[rigid-ion Morse (force field)] rhombohedral TiBaO3 (remark: doubtful): V/N = 12.8 Å³/atom [expt.: volume = 12.85 Å³/atom (diffraction)]
[GGA-PBEsol] Co-Au-Ag compound CoAu2Ag (C2/m, #12), -0.8% uniaxial strain parallel to [100]: a-axis length = 9.054 angstrom, lattice parameter b = 2.770 angstrom, c lattice constant = 5.011 angstrom, calculated density = 15.06 g/cm3, average distance from each atom to its closest neighbor = 2.695 angstrom, distance from cobalt to the closest atom in its first coordination shell = 2.680 angstrom
[rVV10] ReAg2Cl6 (rhenium silver chloride) (R-3, #148) (remark: not the ground state): E_form = -0.73 eV/atom
[PBE+D3(BJ)] In3GaSe4 (indium gallium selenide) (P3m1, #156) (remark: without LO-TO splitting): top zone-centre optical mode = 258 cm-1
[PET-MAD-S 1.6 (machine-learned potential)] TiTa2Si6 (titanium tantalum silicide) (C222, #21), -3% uniaxial strain parallel to [010]: V/N = 13.8 Å³/atom
[GGA-PBEsol] ZrHfO3Te (Pmm2, #25): Debye temperature derived from elastic moduli = 256.3 K
[r²SCAN] SrCl2 (strontium chloride) (Pnnm, #58) (remark: doubtful: two programs disagree under PBEsol): lattice parameter b = 6.683 angstrom
[PET-OMat-S (machine-learned potential)] Ga2AlSb3 (gallium aluminum antimonide) (C2/m, #12), +1% biaxial strain parallel to (001): elastic strain energy = 1.311 meV per atom, mean biaxial stress (tension positive) = 0.872 GPa
[GGA-PBEsol] InAlN2 (indium aluminum nitride) (P3m1, #156), +2% biaxial strain parallel to (10-10): c lattice constant = 5.558 angstrom, calculated density = 5.331 g/cm3, average distance from each atom to its closest neighbor = 1.967 angstrom, distance from nitrogen to the closest atom in its first coordination shell = 1.888 angstrom, longest N bond length in the first coordination shell = 2.208 angstrom, ε_zz (z normal to the (10-10) plane) = -1.498 %
[GGA-PBEsol] InGaAlAs3 (indium gallium aluminum arsenide) (Cm, #8): V/N = 24.5 Å³/atom
[r²SCAN] Nb2PtPdSi2 (niobium platinum palladium silicide) (Pmn21, #31), +3% biaxial strain parallel to (001): calculated energy gap = 0.00 eV
[PET-OMAD-S (machine-learned potential)] CsRbZrCl6 (cesium rubidium zirconium chloride) (F-43m, #216), +0.8% uniaxial strain parallel to [110]: V/N = 29.9 Å³/atom
[GGA-PBEsol] MoVTe4 (molybdenum vanadium telluride) (P-6m2, #187), +0.75% biaxial strain parallel to (0001): net magnetization = 0.14 μ_B/atom
[GFN1-xTB (tight binding)] SnGe6Si (Cm, #8), -3% biaxial strain parallel to (001): calculated energy gap = 0.00 eV
[r²SCANh] β-CuCl: calculated energy gap = 1.87 eV [expt.: CuCl (F-43m): band gap = 3.39 eV (low temperature, exciton energy plus binding energy, exciton spectroscopy)]
[GGA-PBEsol] KCrP2O7 (C2) (remark: doubtful): electron effective mass m* = 2.38 m_e